DFT results

When orthorhombic BeAl2O4 (space group Pnma, No. 62) is calculated with revPBE, the C33 is 467 GPa, the C44 is 130 GPa and the C66 is 123 GPa.

When rhombohedral K2Ca(CO3)2 (space group R-3m, No. 166) is calculated with revPBE+D3, the volume is 14.1 Å³/atom. In the lab, it shows a volume of 13.80 Å³/atom (diffraction).

When monoclinic LiYbW2O8 (space group P2/c, No. 13) is calculated with B3LYP (remark: of the electrons alone, at long wavelengths), the index of refraction is 1.97 and the optical anisotropy Δn is 0.0917.

When Cr2N (space group P-31m) is calculated with PBE+D3, the formation energy per atom is -0.44 eV per atom. Experimentally, Cr2N (P-31m) has a formation enthalpy of -30.5 kcal/mol, or -0.441 eV/atom (298 K).

When GaV4S8 (space group F-43m) is calculated with DFT (r2SCAN), the formation energy per atom is -1.14 eV per atom.

We ran r²SCANh on tetragonal SrMg3SiN4 (space group I41/a, No. 88) (at the r²SCAN equilibrium geometry) and found that its calculated VBM–CBM gap is 3.82 eV. In the lab, it shows a band gap of 3.9 eV.

We ran AM05 on pyrochlore La2Hf2O7 and found that its volume is 14.0 Å³/atom.

We ran hybrid DFT (HSE06) on α-NaFeO2-type KBiSe2 and found that its calculated VBM–CBM gap is 1.71 eV. Measurements on KBiSe2 (R-3m) find a band gap of 1.09 eV (powder, diffuse reflectance).

We ran B3LYP on monoclinic BaSm2Ti4O12 (space group Pm, No. 6) and found that its lattice parameter a is 12.249 Å, its b-axis lattice constant is 7.657 Å, its c is 22.997 Å and its unit-cell angle β is 90.55 °.

We ran HSE06 with spin-orbit coupling on monoclinic Pb7O4(BO3)Br3 (space group C2/c, No. 15) (at the r²SCAN equilibrium geometry) and found that its calculated Eg^dir is 2.69 eV.

We ran revPBE+D3 on FeGa3 (space group P42/mnm) and found that its formation energy per atom is -0.26 eV per atom. As measured, FeGa3 (P42/mnm) has a formation enthalpy of -99.2 kJ/mol (powder, 298 K, direct synthesis calorimetry).

We ran DFT-PBE on wurtzite InN (space group P63mc, No. 186) and found that its incompressibility is 122 GPa. In the lab, it shows a bulk modulus of 125 GPa (wurtzite, X-ray diffraction).

We ran AM05 on LiH (space group Fm-3m) and found that its calculated Eg^dir is 2.73 eV.

When orthorhombic BaZnF4 (space group Cmc21, No. 36) is calculated with revPBE, the volume is 16.4 Å³/atom. Experiment gives it a volume of 14.83 Å³/atom (150 K, diffraction).

When α-MnMoO4 (space group C2/m, No. 12) is calculated with HSE06+D3 (remark: D3 may have made this false), the calculated Eg^dir is 3.59 eV.

When fluorite CdF2 (space group Fm-3m) is calculated with MS2, the shear modulus (isotropic average) is 32.5 GPa, the E_iso is 88.7 GPa, the Poisson coefficient ν in the isotropic approximation is 0.364, the C11 is 184 GPa, the C12 is 71.3 GPa and the C13 is 71.3 GPa. In experiments on it, the shear modulus is 33 GPa, the Poisson's ratio is 0.36 (fluorite, 295 K, Hill average of single-crystal constants, ultrasonic pulse), the C11 is 182.7 GPa (fluorite, single crystal, 300 K, ultrasonic) and the C12 is 66.74 GPa.

We ran rVV10 on Cr2GeC MAX phase (remark: in its own antiferromagnetic order) and found that its magnetization M is 0.00 μB per atom.

We ran G₀W₀@r²SCAN on antifluorite K2Te (r2SCAN+rVV10 optimized structure) and found that its calculated VBM–CBM gap is 4.03 eV.

When CdCl2-type FeCl2 (cell and atomic positions from r²SCAN+U+rVV10) is calculated with G₀W₀@r²SCAN (remark: by VASP), the calculated VBM–CBM gap is 2.10 eV.

We ran HSEsol on rutile GeO2 (space group P42/mnm, No. 136) and found that its incompressibility is 272 GPa. In experiments on it, the bulk modulus is 265 GPa (rutile, single crystal, isothermal, K' assumed 4, diamond anvil cell XRD).

We ran revPBE on tetragonal FeSb2O4 (space group P42/mbc, No. 135) (remark: the highest polar mode's) and found that its zone-center transverse-optic mode frequency ωTO is 643 1/cm.

When CsCl-type CsBr (space group Pm-3m) is calculated with PBEsol, at 300 K with vibrations, on the crystal relaxed again in that, the volume is 40.1 Å³/atom.

When orthorhombic TiOBr (space group Pmmn, No. 59) is calculated with RPBE (remark: it relaxed far from the starting structure), the volume is 23.0 Å³/atom. When it is measured, the volume is 18.77 Å³/atom (diffraction).

When paraelectric SbSI is calculated with OFR2, the formation energy per atom is -0.34 eV per atom. When SbSI (phase not stated) is measured, the formation enthalpy is -25.4 kcal/mol (vapour pressure measurement).